Simulation summary

RuPd2Al3 (P4/mmm)
functional: DFT (PBEsol)
mean atomic volume: 14 Å³ per atom

HfCl2 (R3m)
functional: r²SCAN+D3(BJ)
mean atomic volume: 21 Å³ per atom

Al3 O6 Y1 (R3)
functional: PET-OMAD-S (machine-learned potential)
mean atomic volume: 10 Å³ per atom

Ca2 Zn3 (Immm)
functional: DFT-LDA
mean atomic volume: 21 Å³ per atom

Ba5 In1 (P4/mmm)
functional: HSE06 hybrid DFT
mean atomic volume: 58 Å³ per atom

NbSe2 (niobium diselenide) (C2/m)
functional: optB86b-vdW
mean atomic volume: 22 Å³ per atom
experiment: NbSe2 (P-6m2): volume 22.24 Å³/atom (diffraction)

Al2 Ca1 Zn2 (I4/mmm)
functional: r²SCAN+rVV10
mean atomic volume: 19 Å³ per atom

Al1 As1 Ga1 N1 (P3m1), pressurized to 9 GPa
functional: PET-OMat-S (machine-learned potential)
mean atomic volume: 16 Å³ per atom

Mg2 Ni1 Pd1 (P4/mmm)
functional: vdW-DF2
remark: doubtful: it relaxed to a cell whose proportions differ from the given one's by over 8%
mean atomic volume: 16 Å³ per atom

As3 Ga7 P3 Sb1 (R3m), under uniaxial strain of -1.2% in the [0001] direction
functional: r²SCANh
mean atomic volume: 22 Å³ per atom

Al2 As3 Ga2 Sb1 (Cmm2), under uniaxial strain of +1% in the [010] direction
functional: HSE06 hybrid DFT
mean atomic volume: 25 Å³ per atom

ZnTe (zinc telluride)
functional: DFT (PBEsol)
mean atomic volume: 28 Å³ per atom
experiment: volume 28.08 Å³/atom (diffraction)